Within r²SCAN, TaOsGe [#62] is found to have a net magnetic moment of 0.00 μB/atom.

bcc wolfram was studied in GGA-PBE, where its bulk modulus equals 306 GPa. Measurements on it find a bulk modulus of 311 GPa (293 K).

VCrGeC [P63mc] was studied in r²SCAN, where its bulk modulus equals 165 GPa.

Within GGA-PBE, K2Pb(SO4)2 [R-3m] is found to have a net magnetic moment of 0.00 μB/atom.

NaMn₂As₂ [#129] was studied in r²SCAN, where its largest atomic moment equals 3.85 μB, its magnetisation equals 0.00 T, its size of the spin polarisation at Fermi level equals 0.0 % and its lead of parallel spins over the best other order equals -207 meV per magnetic atom.

Within r²SCAN+rVV10, SrMnZnAs2 [P-3m1] is found to have a volume of 22.5 Å³/atom.

CsLu₃O₅ [#47] was studied in r²SCAN, where its net magnetic moment equals 0.00 μB/atom.

Within r²SCAN, NaAg₄As₂ [#166] is found to have a net magnetic moment of 0.00 μB/atom.

Within GGA-PBE, low quartz (silicon(IV) oxide) is found to have a volume of 13.4 Å³/atom. As measured, it has a volume of 12.54 Å³/atom (diffraction).

Chevrel phase CaMo₆S₈ was studied in r²SCAN, where its density equals 5.17 g/cm³, its energy above competing phases equals -17 meV/atom, its cohesive energy equals 5.00 eV/atom and its states at Fermi level equals 0.68 per eV per atom.

Within GGA-PBE, Na₃(BF₄)I₂ [#4] is found to have a density of 3.05 g/cm³ and a cohesive energy of 3.94 eV/atom.

Within HSE, Li₂PbGeS₄ [#121] is found to have a formation energy of -0.90 eV/atom.